Simulation summary

Formula; Space group; Case; Theory; Result; measured
Ca2HfO4; I4/mmm; -; MGGAC; hole mass (harmonic mean over directions) 1.442 m_e; -
epsilon-Fe; -; under uniaxial strain of +3% in the [1-100] direction; r²SCAN+rVV10; volume 9.9 Å³/atom; unstrained Fe (Im-3m): volume = 11.64 Å³/atom (10 K, diffraction)
antiperovskite Co3CuN; -; -; WC; calculated band gap 0.00 eV; -
Pt3SSe2Te3; P3m1; -; r²SCAN+rVV10; energy of formation -0.40 eV/atom; -
NbMo3SSe7; P3m1; (0001) biaxial strain, ε = +0.8%; rVV10; volume 21.6 Å³/atom; -
ordered Hf0.8Zr0.2Se2; -; freestanding sheet, biaxially strained in plane by +0.75%; PBEsol; "hole mass (harmonic mean over directions) 0.167 m_e; energy relative to the unstrained cell 1.142 meV/atom; mean in-plane stress, positive in tension 0.611 N/m"; -
BaPd2Ga; Pmmn; -; r2SCAN; volume 23.7 Å³/atom; -
NbCu2Co; P4/mmm; -; PET-OMat-S (machine-learned potential); lowest optical phonon at the zone centre (negative if imaginary) 100.3 cm⁻¹; -